Computed values

At the r2SCAN+rVV10 level, the (100) surface of Ag2GeSe2S [No. 36] shows an ionization energy of 5.66 eV.
At the a device simulation on DFT inputs level, AgLiGeF6 [No. 163] (wavelength: 193, thickness: 2000, diameter: 50, bias: 3, gap: HSE06, bands: semilocal, hole mobility: 0.68) (remark: with an input set by hand) shows a mobility of holes in the photodiode of 0.7 cm²/(V s).
According to r2SCAN, the (111) surface of InHf3N [No. 221] has a surface energy of 1.53 J/m2.
In experiments on Si3N4 (P31c), the thermal conductivity is 59 W/(m K) (300 K). According to PBEsol, α-Si3N4 (temperature: 300, grain: 20) has a lattice thermal conductivity in its best direction at 300 K by the Boltzmann equation in PBEsol of 142.68 W/(m K), a mean lattice thermal conductivity with one isotope of each element at 300 K by the Boltzmann equation in PBEsol of 122.39 W/(m K), a share of the heat-carrying phonons' scattering that is by four-phonon collisions at 300 K by the Boltzmann equation in PBEsol of 1.8 %, a free path beyond which half of the heat is carried at 300 K by the Boltzmann equation in PBEsol of 534.9 nm, a lattice thermal conductivity along a at 300 K by the Boltzmann equation in PBEsol of 108.34 W/(m K) and a lattice thermal conductivity along b at 300 K by the Boltzmann equation in PBEsol of 108.34 W/(m K).
At the HSEsol level, Tb2SeS2 [No. 62] (remark: 4f levels left out) shows a theoretical least direct gap of 1.02 eV.
According to r2SCAN+rVV10, Ni2LaGeSb [No. 129] has a volume of 18.4 Å³/atom.
According to r2SCAN, MnY6Si2S14 [No. 143] has a density of 3.80 g/cm³, an energy above competing phases of -11 meV/atom and a cohesive energy of 5.29 eV/atom.
At the r2SCAN level, NiThY2 [No. 62] shows a largest atomic moment of 0.09 μB, a magnetisation of 0.09 T and a size of the spin polarisation at Fermi level of 15 %.